DFT results

Formula; Symmetry; System; Theory; Cell volume per atom [Å^3/atom]; experiment
In₃AlP₂N₂; Amm2; -; PET-OMat-S+D3(BJ) (machine-learned potential); 18.7; -
Cd2Zn2Se3Te; Pm; -; Stillinger-Weber (force field); 26.6; -
Pd₂SnSi; Pmn2₁; -; PBEsol; 16.7; -
Cu₃BrI₂; Cc; -; PET-MAD-S 1.6 (machine-learned potential); 25.6; -
MoSi2-type Hf₂Cu; I4/mmm; +2.4% axial strain in the [001] direction; r2SCAN; 18.7; unstrained Hf2Cu (I4/mmm): volume 18.64 Å³/atom (diffraction)
Pb3In2O6; I4/mmm; -; r2SCAN; 16.0; -
greenockite (cadmium(II) sulfide); -; -; vdW-DF-cx; 25.3; volume 25.12 Å³/atom (diffraction)
Al₃InO₆; R3; -; PBE; 9.7; -